Computed values

MACE-MPA-0 (machine-learned potential) predicts that spinel ZnSc2O4 (remark: without LO-TO splitting) has a highest phonon wavenumber at q = 0 (without LO–TO splitting) of 603 cm-1.
Experimentally, MgAl2S4 (Pnma) has an optical gap of 4.33 eV (at 13 K, by optical absorption, on a single crystal). HSE06 hybrid DFT gives spinel magnesium thioaluminate (+1% (001) biaxial strain) a calculated bandgap energy of 3.40 eV.
r2SCAN+D3(BJ) gives tetragonal CdSnO2 [P4mm] (keeping the MgSnO2 lattice) a calculated lowest direct band-gap energy E_dir of 1.248 eV.
GGA-PBE predicts that monoclinic BiPb2TaO6 [C2/m] has an electron effective mass of 0.45 m_0.
HSE06@PBE predicts that trigonal Mo4SSe7 [P3m1] (+0.5% (0001) biaxial strain) has a calculated bandgap energy of 1.02 eV.
Experimentally, Mg0.5Zn0.5O (alloy) has a band gap of 4.5 eV (film). PBE0 predicts that monoclinic MgZnO2 [C2/m] (uniaxially strained by +3% along [010], zero transverse strain) has a calculated bandgap energy of 4.35 eV.
As measured, Sn4SSe3 (alloy, Pnma) has a band gap of 0.94 eV (300 K). GW (G0W0@PBEsol) gives monoclinic Sn4SSe3 [Pm] a calculated lowest direct band-gap energy E_dir of 1.029 eV.
rev-vdW-DF2 predicts that rhombohedral GeSc2S2Te2 [R3m] has an E_f of -0.55 eV atom⁻¹.
r2SCAN meta-GGA gives orthorhombic TiHf2NbS8 [Cmm2] an E_f of -1.45 eV atom⁻¹.
r2SCAN meta-GGA gives orthorhombic Sr2HfTiO6 [Amm2] (uniaxially strained by +2.4% along [100], zero transverse strain) an average nearest-neighbor distance ⟨d_NN⟩ of 2.103 angstrom, a shortest Sr nearest-neighbour distance of 2.714 angstrom and a maximum first-shell bond length around strontium of 3.028 angstrom.
HSE06@PBE predicts that orthorhombic InAlO3 [Imma] has a calculated lowest direct band-gap energy E_dir of 3.557 eV.
RPBE+D3 predicts that Sb [P6/mmm] has an electronic DOS in a window of about ±0.2 eV centered on the Fermi energy of 0.560 states/eV per atom and a mean carrier speed at the Fermi energy of 15.05 10⁵ m/s.